ordered Sn₀.₅Si₀.₅C (space group P3m1, No. 156) (38% unlike-species pairs, P3m1 ordering) was studied in DFT (PBE), where its energy of formation equals 0.41 eV/atom.
lead hafnium niobium oxide (Pb₂HfNbO₆) (space group P4/mmm, No. 123) was studied in DFT (PBE), where its energy of formation equals -2.26 eV/atom.
rock-salt VH (space group Fm3̄m, No. 225) was studied in MS2 (remark: doubtful: it includes the strain energy of another functional's geometry), where its energy of formation equals -0.20 eV/atom.
tungsten germanide (WGe₂) (space group I4/mmm, No. 139) was studied in DFT (PBEsol), where its energy of formation equals -0.04 eV/atom.
Within DFT (PBEsol), SnGe5 (space group I-4m2) is found to have an energy of formation of 0.03 eV/atom.
Ga6P5As (space group Cm) was studied in WC (remark: doubtful: it includes the strain energy of another functional's geometry), where its energy of formation equals -0.25 eV/atom.
Ge₂V₃O₈ (space group P2₁/c, No. 14) was studied in PBE+U, where its energy of formation equals -2.27 eV/atom.
zirconium titanium oxide (ZrTi₂O₆) (space group C222, No. 21) was studied in DFT (PBE) (remark: doubtful: it includes the strain energy of another functional's geometry), where its energy of formation equals -3.06 eV/atom.
ordered AlP₀.₅As₀.₅ (space group R3m, No. 160) was studied in DFT (PBEsol), where its energy of formation equals -0.50 eV/atom.
Within DFT-LDA, tin titanium iodide (SnTiI₈) (space group P2, No. 3) is found to have an energy of formation of -0.90 eV/atom.
Within DFT (PBE), thulium iron phosphide (TmFe₄P₂) (space group P4₂/mnm, No. 136) is found to have an energy of formation of -0.71 eV/atom.
Within DFT-LDA, NaLiTe2 (space group P63/mmc) is found to have an energy of formation of -0.69 eV/atom.
PdCoSi4 (space group R-3m) was studied in DFT (PBE), where its energy of formation equals -0.33 eV/atom.
mercury bismuth oxide (HgBiO₂) (space group P2₁/m, No. 11) was studied in MACE-MPA-0 (machine-learned potential) (remark: doubtful: it includes the strain energy of another functional's geometry), where its energy of formation equals -0.85 eV/atom.
Within vdW-DF-cx, lead zirconium niobium oxide (Pb₂ZrNbO₆) (space group I4mm, No. 107) is found to have an energy of formation of -2.51 eV/atom.
rock-salt GaP (space group Fm-3m) was studied in PET-OMat-S (machine-learned potential), where its energy of formation equals -0.01 eV/atom. In experiments on GaP (F-43m), the formation enthalpy is -100 kJ/mol (298 K, thermochemical tables).